DFT results

When MgRuGa (space group #47) is calculated with r2SCAN, the bare Drude plasma energy is 5.18 eV, the smallest principal Drude plasma energy ħω_p is 4.03 eV, the energy of the lowest plasmon mode is 16.30 eV, the plasmonic quality factor −ε1/ε2 at 633 nm is 0.44, the solar absorptance of an opaque sample is 44 % and the VLT (10 nm film) is 50 %.
We ran r²SCAN+rVV10 on Rb2NaLiS2 (space group #72) and found that its energy above the ground-state hull is 11 meV per atom, its cohesive energy Ec is 3.10 eV/atom and its crystallographic density Dx is 2.91 g/cm^3.
When K3Cu2NiF9 (space group #5) is calculated with r²SCAN+U, the number of 2p electrons per fluorine atom in filled states is 5.8 and the centroid of the occupied F 2p PDOS (E_VBM = 0) is -3.14 eV.
We ran r2SCAN on Ca2YMgSe4 (space group P2/m) and found that its reflectivity (450 nm) is 14 %, its reflectivity (550 nm) is 11 %, its reflectivity (633 nm) is 8 % and its reflectivity (650 nm) is 7 %.
When β-AgVO3 (space group #12) is calculated with r2SCAN, the volume is 13.0 A^3/atom. When AgVO3 (C2/c) is measured, the volume is 14.08 Å³/atom (diffraction).
We ran r2SCAN on Sr2CuO2Cl2 (space group #139) and found that its magnetic moment per atom is 0.00 Bohr magnetons per atom.
When Ca3ScHf2As6 (space group #12) is calculated with r2SCAN, the Hf quadrupolar coupling magnitude is 261 MHz and the max. NQR freq. (Hf) is 55.8 MHz.
When La2PtO4 (space group #139) is calculated with r2SCAN, the Pugh's ductility index (B/G) is 2.19, the speed of sound (longitudinal) is 5.19 km s⁻¹, the transverse elastic wave velocity vt is 2.76 km s⁻¹, the average sound velocity is 3.09 km s⁻¹, the Debye temperature θD is 373 K and the minimum lattice thermal conductivity κ_min is 0.98 W/mK.